Simulation summary

4H-SnSe2 [P63mc] / PBE+D3(BJ) / bulk modulus B: 34 GPa
TaNbMn<sub>4</sub> [F-43m, no. 216] / SevenNet-0 (machine-learned potential) / bulk modulus B: 198 GPa
Sc<sub>3</sub>Y<sub>2</sub>GaN<sub>6</sub> [R3, no. 146] / DFT (PBE) / bulk modulus B: 131 GPa
galena (PbS) / optB88-vdW / bulk modulus B: 52 GPa; vs expt.: bulk modulus 51 GPa (alpha, rock salt (B1), angle-dispersive powder XRD in DAC)
GeSi<sub>11</sub> [Pmm2, no. 25] / Tersoff (force field) / bulk modulus B: 96 GPa
Ta2Mo4CN5 [P3m1] / PET-OMat-S (machine-learned potential) / bulk modulus B: 331 GPa
SrIn<sub>2</sub> [P6/mmm, no. 191] / PET-MAD-S 1.6 (machine-learned potential) / bulk modulus B: 34 GPa
CuZnO<sub>2</sub> [P3m1, no. 156] / DFT (PBEsol) / bulk modulus B: 149 GPa
NiO [F-43m, no. 216] / PET-OMat-S (machine-learned potential) / bulk modulus B: 124 GPa; vs expt.: NiO (bunsenite, Fm-3m): bulk modulus 195 GPa (adiabatic, compression data refitted with Birch-Murnaghan equation)
Mn<sub>3</sub>CoNi<sub>8</sub> [Pmmm, no. 47] / PET-OMat-S (machine-learned potential) / bulk modulus B: 172 GPa
Fe<sub>2</sub>CoPt [Pmmm, no. 47] / MACE-MPA-0 (machine-learned potential) / bulk modulus B: 191 GPa
wurtzite ZnTe [P63mc] / r2SCAN meta-GGA / bulk modulus B: 50 GPa; vs expt.: ZnTe (zinc blende (ZnTe-I), F-43m): bulk modulus 50.6 GPa (powder, high-pressure XRD)